Calculated properties

1. Ca2Ge2ICl5 (R-3m): r²SCAN+rVV10 ΔE_f -1.8 eV per atom
2. AuGaCl5 (C2): HSE06 hybrid DFT calculated band gap E_g 2.2 eV
3. CdMn4O5 (I-4): r²SCAN+U volume 14 A^3/atom
4. LiMn6In2Ga2Sn2 (Amm2): r2SCAN meta-GGA maximum local moment m_max 3.55 Bohr magnetons, saturation magnetic polarisation J_s 0.00 T, abs((N_↑ − N_↓)/(N_↑ + N_↓)) at E_F 0.0 %, energy gain of the FM state over the most stable alternative spin configuration -63 meV per magnetic atom
5. K2CoO2 (Ibam): r²SCAN+rVV10 magnetization M 0.0 μ_B/atom
6. Dy2ScS3 (I4/mmm): DFT (PBEsol) volumetric mass density 6.70 g/cm3, density of states at the Fermi level 0.47 per eV per atom
7. ThFeSi (I41md), transition: Néel: PBE linear response, Monte Carlo antiferromagnetic ordering temperature T_N from linear-response exchange parameters 130 K
8. CsRbAu2 (C2/c), compare: mixture: DFT (PBE) DFT-PBE atomic volume 40.02 A^3/atom, ΔE_f (PBE) -0.289 eV per atom
9. CaNd2Te4 (R-3m): DFT (PBE) volume 38 A^3/atom
10. chalcopyrite magnesium silicon arsenide (I-42d): HSE06 hybrid DFT calculated band gap E_g 1.8 eV [experiment: band gap = 1.83 eV]
11. RbAu2As (I41/amd): HSE06 hybrid DFT calculated lowest direct bandgap 1.34 eV
12. La2MoO6 (C2/c): r2SCAN meta-GGA volume 14 A^3/atom [experiment: La2MoO6 (I-42m): volume = 14.85 Å³/atom (diffraction)]